1. zinc-blende boron monophosphide: r²SCAN frequency of the strongest Raman-active phonon 819 cm^-1, percentage share of the strongest Raman line in the spectrum's area 100, Raman scattering efficiency S of the strongest mode 2700 ×10⁻⁹ per cm per sr, Raman scattering efficiency dS/dΩ summed over all modes 2700 ×10⁻⁹ per cm per sr, mean optical dielectric constant 8.74 [experiment: electronic permittivity 8.2 (zinc-blende)]
2. L10 MnIr, evaluated at temperature T = 300 K: r²SCAN (remark: metallic, and in good metals electrons carry most of the heat; the lattice part leaves out scattering by electrons, so may be too high) Wiedemann–Franz estimate of the electron thermal conductivity in PBEsol at room temperature 78 W/mK, κ$_{lat}$ 17 W/mK, lattice thermal conductivity without isotope scattering 17 W/mK, lattice thermal conductivity of a polycrystal with 100 nm grains 11 W/mK, lattice component of thermal diffusivity 6.1 mm²/s, constant-volume volumetric heat capacity ρc_v 2.86 MJ/(m³ K), anharmonic linewidth/frequency (heat-capacity-weighted, %) 0.77
3. monoclinic CuNiCoF$_6$ (C2/c): r2SCAN+U net magnetization 0.44 μB per atom
4. orthorhombic PbGaO(BO$_3$) (Pnma): r²SCAN V/N 12.3 Å³/atom [experiment: volume 12.14 Å³/atom (299 K, diffraction)]
5. Zr2Pd2AlBi (I-42d): r²SCAN highest infrared-active longitudinal optical mode frequency 277 cm^-1
6. ThReB4 (Cmmm): HSE06 + SOC undoped electrical conductivity over relaxation time along the c axis at room temperature 170 ×10¹⁸ per Ω m s, undoped electrical conductivity over relaxation time along the c axis at 600 K 170 ×10¹⁸ per Ω m s, undoped electrical conductivity over relaxation time along the c axis at 900 K 170 ×10¹⁸ per Ω m s
7. monoclinic Bi$_{14}$O$_{16}$(SeO$_4$)$_5$ (C2): r²SCAN highest linear electro-optical (Pockels) coefficient 1.81 pm/V, maximum n³r 18.7 pm/V, maximum n³r/ε with ε along the applied field 0.65 pm/V
8. hexagonal Zr$_5$AlSb$_3$ (P6$_3$/mcm): r²SCAN frequency-pressure slope of the highest phonon mode 3.6 cm-1/GPa, mode gamma of the highest-energy phonon 1.20, minimum phonon Gruneisen parameter with a low-frequency cutoff of 50 cm-1 0.8, bulk modulus 117 GPa